Calculated properties

Task: estimate the PBE0@PBE result for NaNbS2 in P63/mmc (-1% uniaxial strain along [0001]).
Answer: calculated smallest direct gap 2.630 eV

Q: What does spline MEAM (force field) give for diamond cubic Si in Fd-3m (at 6 GPa)?
A: The volume is 19 Å³/atom.
Measurements on Si (Fd-3m) at ambient pressure find a volume of 20.02 Å³/atom (diffraction).

Q: What does PBEsol give for AlBAs₂ in R3m?
A: The volume is 18 Å³/atom.

Task: estimate the PET-OMAD-S (machine-learned potential) result for rock-salt ZnO in Fm-3m (at 6 GPa) (remark: without LO-TO splitting).
Answer: top optical phonon 278 cm-1
In the lab, ZnO (P63mc) shows a highest zone-centre phonon of 552 cm⁻¹ (the silent B1 mode, at 10 K, by inelastic neutron scattering, on a single crystal).

Task: estimate the PBEsol result for γ-TiAl in P4/mmm (remark: without LO-TO splitting).
Answer: top optical phonon 307 cm-1

Task: estimate the PET-OMAD-S (machine-learned potential) result for D022 NbGa₃ (remark: without LO-TO splitting).
Answer: top optical phonon 236 cm-1

Q: What does PBEsol give for sodium hydride (NaH) in Fm3̄m (12 GPa)?
A: The Poisson's ratio (Hill average) is 0.273, the longitudinal speed of sound in a polycrystal is 7.575 km/s, the transverse speed of sound in a polycrystal is 4.235 km/s and the elastic Debye temperature is 645.0 K.

Q: What does GW (G0W0 from PBE) give for B3 aluminum antimonide?
A: The calculated band gap is 1.7 eV.
When it is measured, the band gap is 1.58 eV (indirect).

Q: What does PET-OMat-S (machine-learned potential) give for Hf₂Li intermetallic in I4/mmm?
A: The energy of formation is 0.1 eV/atom.

Task: estimate the PBEsol result for fcc lithium.
Answer: volume 20 Å³/atom
Measurements on it find a volume of 21.35 Å³/atom (diffraction).

Q: What does r2SCAN give for B1 magnesium sulfide (+3% strain applied along the [001] axis)?
A: The energy relative to the unstrained cell is 5.760 meV/atom and the uniaxial stress, positive in tension is 3.344 GPa.

Q: What does PBEsol give for rock-salt thallium chloride in Fm3̄m?
A: The shear modulus (Hill average) is 7.62 GPa, the Young's modulus (Hill average) is 20.64 GPa, the elastic constant C11 is 52.04 GPa, the elastic constant C12 is 9.56 GPa and the elastic constant C44 is 3.19 GPa.
Experimentally, TlCl (Pm-3m) has a shear modulus of 9 GPa and a Young's modulus of 25 GPa.

Q: What does LDA give for ordered AlP₀.₅Sb₀.₅ in P4̄m2 (+0.75% strain applied along the [001] axis) (remark: doubtful)?
A: The mean electron mass is 0.26 m_e.

Q: What does PBE give for ordered YSc₀.₅Ga₀.₅N₂ in R3̄m?
A: The hole mass (harmonic mean over directions) is 0.573 m_e.

Task: estimate the LDA result for alpha-titanium in P6₃/mmc.
Answer: density of states within about 0.2 eV of the Fermi level 1.063 states/eV per atom and mean Fermi velocity 2.739 10⁵ m/s

Q: What does PET-OMAD-S (machine-learned potential) give for Al₆PN₅ in P31m?
A: The transverse speed of sound in a polycrystal is 5.475 km/s and the elastic Debye temperature is 797.8 K.